Computed values

DFT (PBEsol) run on D0a NbNi3, +0.75% (001) biaxial strain finished: cell volume per atom = 12 Å³ per atom; vs experimental value: unstrained NbNi3 (Pmmn): volume = 12.32 Å³/atom (diffraction)
SevenNet-l3i5 (machine-learned potential) run on wurtzite CdTe finished: cell volume per atom = 36 Å³ per atom; vs experimental value: CdTe (F-43m): volume = 34.01 Å³/atom (diffraction)
DFT (PBEsol) run on TiGe (titanium germanide) (F-43m) finished: cell volume per atom = 24 Å³ per atom
SevenNet-l3i5 (machine-learned potential) run on Ba2SnTiO6 (barium tin titanium oxide) (Pmm2) finished: cell volume per atom = 14 Å³ per atom
PET-MAD-S 1.6+D3(BJ) (machine-learned potential) run on ScAlN2 (Cm) finished: cell volume per atom = 12 Å³ per atom
DFT (PBE) run on alpha-AgSbS2 (C2/c) finished: cell volume per atom = 25 Å³ per atom; vs experimental value: volume = 23.17 Å³/atom (diffraction)
SevenNet-l3i5+D3(BJ) (machine-learned potential) run on WSSe (P3m1) finished: cell volume per atom = 19 Å³ per atom
DFT (r2SCAN) run on ZrWMo2N4 (P2/m), at 1.5 GPa finished: cell volume per atom = 11 Å³ per atom
optB88-vdW run on Ba2AgSb (barium silver antimonide) (Fm-3m), +1.5% (001) biaxial strain finished: cell volume per atom = 38 Å³ per atom
DFT (PBE) run on Zr4Ni3As8 (P-4m2) finished: cell volume per atom = 17 Å³ per atom
PET-OMat-S (machine-learned potential) run on LiScCoH5 (lithium scandium cobalt hydride) (P4/nmm) finished: cell volume per atom = 8 Å³ per atom
DFT (PBE) run on GeSi2N4 (Imma), -0.8% (001) biaxial strain finished: cell volume per atom = 9 Å³ per atom
WC run on MgCdZn4O6 (R3) finished: cell volume per atom = 12 Å³ per atom
DFT (PBE) run on TbFe4Ni6Si2 (terbium iron nickel silicide) (P4/nmm) finished: cell volume per atom = 12 Å³ per atom
BLYP run on Ca2BiNbO6 (calcium bismuth niobium oxide) (P4/mmm) finished: cell volume per atom = 16 Å³ per atom
SevenNet-0+D3(BJ) (machine-learned potential) run on ordered In0.25Ga0.75As (Cm), Cm ordered phase, 46% dissimilar pairs finished: cell volume per atom = 24 Å³ per atom
DFT (r2SCAN) run on Cs2PdF6 (cesium palladium fluoride) (Fm-3m), under uniaxial strain of +2% in the [111] direction finished: cell volume per atom = 20 Å³ per atom; vs experimental value: unstrained Cs2PdF6 (Fm-3m): volume = 20.25 Å³/atom (diffraction)
DFT (r2SCAN) run on Cs2ZrBr3I3 (R3m) finished: cell volume per atom = 42 Å³ per atom
MACE-MPA-0 (machine-learned potential) run on Pb4CGe3 (Amm2) finished: cell volume per atom = 28 Å³ per atom
DFT (LDA) run on Sr2TiMnO6 (strontium titanium manganese oxide) (P4/mmm), under uniaxial strain of -1% in the [100] direction (remark: not the ground state) finished: cell volume per atom = 11 Å³ per atom
DFT (PBE) run on Mn2HgSi (P4/mmm) finished: cell volume per atom = 14 Å³ per atom
DFT (PBE) run on RuIrCo intermetallic (Imm2), under uniaxial strain of -0.8% in the [001] direction finished: cell volume per atom = 13 Å³ per atom
rev-vdW-DF2 run on PdCo2Si6 (P-3m1) finished: cell volume per atom = 14 Å³ per atom
DFT (r2SCAN) run on ordered ZnS0.6Se0.2Te0.2 (Imm2), -1% (001) biaxial strain finished: cell volume per atom = 22 Å³ per atom
TPSS run on SnGe5 (tin germanide) (P3m1), under 3 GPa finished: cell volume per atom = 25 Å³ per atom
DFT (PBE) run on NbTa3P4 (Pm), +1.2% uniaxial strain along [100] finished: cell volume per atom = 16 Å³ per atom
SevenNet-0 (machine-learned potential) run on MnCr2O4 (F-43m), +2% biaxial strain in the (001) plane finished: cell volume per atom = 11 Å³ per atom; vs experimental value: unstrained MnCr2O4 (Fd-3m): volume = 10.72 Å³/atom (diffraction)
DFT (PBE) run on LiZnF3 (lithium zinc fluoride) (Cmcm), under 16 GPa finished: cell volume per atom = 9 Å³ per atom
DFT (r2SCAN) run on GeBi2SeTe3 (Imm2), under 3 GPa finished: cell volume per atom = 31 Å³ per atom
DFT (PBEsol) run on TiW intermetallic (Pm-3m), +0.5% (001) biaxial strain finished: cell volume per atom = 16 Å³ per atom
Stillinger-Weber (force field) run on ordered Cd0.25Hg0.25Zn0.5S (P3m1), +2% (0001) biaxial strain finished: cell volume per atom = 23 Å³ per atom
GFN1-xTB (tight binding) run on Co3PtSi4 (cobalt platinum silicide) (R3), under 4 GPa finished: cell volume per atom = 12 Å³ per atom